Calculated properties

With r2SCAN+rVV10, we obtain for SrSi(BO3)2 (R-3, rhombohedral) an E_form of -2.95 eV per atom.
Calculations on Na3BO4 (P2_1/c, monoclinic) with HSE06 yield an E_form of -1.70 eV per atom.
Calculations on AgCuReCl6 (P2_1, monoclinic) with r2SCAN+rVV10 yield an E_form of -0.80 eV per atom.
Calculations on W6GaSi (Pmma, orthorhombic) with r2SCAN yield an E_form of -0.03 eV per atom.
Calculations on Sr2Ca3V3O13 (P-1, triclinic) with r2SCAN+U yield an E_form of -2.99 eV per atom.
Calculations on Ba3Sr2(BO3)3Br (C222_1, orthorhombic) with r2SCAN+rVV10 yield an E_form of -3.07 eV per atom.
Calculations on Li47TcO24 (Pm) with r2SCAN yield an E_form of -1.80 eV per atom.
With r2SCAN, we obtain for Si3As4O12 (I-43d, cubic) an E_form of -2.05 eV per atom.
With r2SCAN+rVV10, we obtain for BeGa2Se4 (Pmn2_1, orthorhombic) an E_form of -0.77 eV per atom.
With r2SCAN, we obtain for Hf3TeO8 (P2_1/c, monoclinic) an E_form of -3.09 eV per atom.
With r2SCAN+rVV10, we obtain for NaSi3BO8 (P21) an E_form of -2.87 eV per atom.
Calculations on Ir3Be2Si (P-3m1, trigonal) with r2SCAN yield an E_form of -0.76 eV per atom.
Calculations on BaCdS2 (Pnma, orthorhombic) with r2SCAN+rVV10 yield an E_form of -1.63 eV per atom.
Calculations on rutile hafnium oxide with r2SCAN+U yield an E_form of -3.86 eV per atom. In the lab, HfO2 (phase not stated) shows a formation enthalpy of -1113.5 kJ/mol (298 K).
With rev-vdW-DF2, we obtain for indium monoxide (I4/mmm, tetragonal) an E_form of -1.33 eV per atom.
Calculations on SnSbSe2S2 (P-3m1, trigonal) with r2SCAN+rVV10 yield an E_form of -0.31 eV per atom.
Calculations on rhenium tribromide (P2_1/m, monoclinic) with r2SCAN+rVV10 yield an E_form of -0.44 eV per atom. Experimentally, ReBr3 (phase not stated) has a formation enthalpy of -40 kcal/mol (single crystal, 298 K).
Calculations on KCo5O8 (P2_1/m, monoclinic) (without spin polarization) with r2SCAN+U yield an E_form of -1.21 eV per atom.
With r2SCAN, we obtain for BaLa5AlSnN2 (P4/mmm, tetragonal) an E_form of -0.92 eV per atom.
Calculations on Ba7ZnNb16O48 (Pm, monoclinic) with r2SCANh yield an E_form of -3.05 eV per atom.
Calculations on Cs2PbSe2 (P2_1/c, monoclinic) with r2SCAN+rVV10 yield an E_form of -1.09 eV per atom.
Calculations on LaMgAl3C2N2 (C2/m) with r2SCAN yield an E_form of -0.82 eV per atom.
Calculations on thorium silicate (I4_1/a, tetragonal) with r2SCAN yield an E_form of -3.58 eV per atom. In experiments on ThSiO4 (I41/amd), the formation enthalpy is -2118 kJ/mol (by oxide melt solution calorimetry).
Calculations on KTa14Nb4Se4 (P4/mmm, tetragonal) with r2SCAN yield an E_form of -0.37 eV per atom.